Simulation summary

We ran rVV10 on AlSbSe3 (C2/m) and found that its volume is 28.7 Å³/atom. When monoclinic PtAu2 (C2/m, no. 12) (+1.2% uniaxial strain along [100]) is calculated with CHGNet 0.3.0 (machine-learned potential), the volume is 17.3 Å³/atom. We ran MS1 on tetragonal Pd3Ge (I4/mcm, no. 140) and found that its volume is 14.6 Å³/atom. When monoclinic MgCd2ZnTe4 (Cm, no. 8) is calculated with MACE-MPA-0+D3(BJ) (machine-learned potential), the volume is 33.0 Å³/atom. We ran Stillinger-Weber (force field) on rhombohedral Cd4HgS3Te2 (R3m, no. 160) and found that its volume is 28.2 Å³/atom. When tetragonal Ag4SnSb (P4/mmm, no. 123) (+1% biaxial strain in the (110) plane) is calculated with AM05, the volume is 19.6 Å³/atom. When monoclinic Lu6N3S2O (C2/m, no. 12) is calculated with HSE12s+SOC, the volume is 15.3 Å³/atom. We ran CHGNet 0.3.0+D3(BJ) (machine-learned potential) on Rb2BiSbO4 (C2) (-3% uniaxial strain along [100]) and found that its volume is 20.3 Å³/atom. We ran DFT-PBEsol on monoclinic ordered Sn0.25Si0.625Ge0.125 (Pm, no. 6) and found that its volume is 23.5 Å³/atom. In experiments on unstrained ScVO4 (I41/amd), the volume is 11.72 Å³/atom (diffraction). When monoclinic ScVO4 (P2/c, no. 13) (-0.8% uniaxial strain along [010]) is calculated with PET-MAD-S 1.6+D3(BJ) (machine-learned potential), the volume is 10.1 Å³/atom. When orthorhombic Na3Ba2CaP2Sb (Amm2, no. 38) is calculated with MACE-MPA-0 (machine-learned potential), the volume is 28.6 Å³/atom. When rhombohedral ordered InSe0.75S0.25 (R3m, no. 160) (+0.5% uniaxial strain along [11-20]) is calculated with rVV10, the volume is 29.8 Å³/atom. When YScSi2O7 (C2) is calculated with DFT (LDA), the volume is 11.8 Å³/atom. We ran DFT-r2SCAN on monoclinic In2Cu (C2/c, no. 15) and found that its volume is 20.3 Å³/atom. In the lab, Zn2SiO4 (R-3) shows a volume of 12.42 Å³/atom (diffraction). We ran DFT-PBEsol on tetragonal Zn2SiO4 (I-42d, no. 122) and found that its volume is 11.4 Å³/atom. When rhombohedral Pd3In (R-3m, no. 166) is calculated with optPBE-vdW, the volume is 16.7 Å³/atom. In experiments on unstrained NiMn (Pm-3m), the volume is 13.23 Å³/atom (diffraction). We ran HSEsol on CsCl-type NiMn (+1.6% uniaxial strain along [110]) and found that its volume is 12.6 Å³/atom. When orthorhombic FeNi4 (Immm, no. 71) (-1.5% biaxial strain in the (100) plane) is calculated with EAM (force field), the volume is 10.4 Å³/atom. We ran MACE-MPA-0 (machine-learned potential) on triclinic Cd2HgSSe2 (P1, no. 1) and found that its volume is 29.1 Å³/atom. Measurements on YGa (Cmcm) find a volume of 23.79 Å³/atom (diffraction). When orthorhombic YGa (Cmcm, no. 63) is calculated with DFT-PBEsol, the volume is 23.2 Å³/atom. Experiment gives unstrained AgGaO2 (Pna21) a volume of 13.59 Å³/atom (293 K, diffraction). We ran LAK on 3R-AgGaO2 (-2% biaxial strain in the (0001) plane) and found that its volume is 12.1 Å³/atom. When tetragonal ordered CaS0.5Se0.5 (P4/mmm, no. 123) is calculated with DFT-PBEsol, the volume is 23.8 Å³/atom. When triclinic ordered InTe0.5S2.5 (P1, no. 1) is calculated with WC, the volume is 27.5 Å³/atom. When cubic Be3ZnSe4 (P-43m, no. 215) is calculated with optB88-vdW, the volume is 18.8 Å³/atom.